DFT results

* CaMg3Se4 (space group Cm): r2SCAN meta-GGA volume 28.4 Å³ per atom
* SrPbTi2O6 (space group #25): N12 volume 12.2 Å³ per atom
* AlGaAsSb (space group Cc): HISS volume 25.4 Å³ per atom
* alpha-beryllium oxide: PET-OMAD-S+D3(BJ) (machine-learned potential) volume 6.8 Å³ per atom [measured: volume = 6.90 Å³/atom (diffraction)]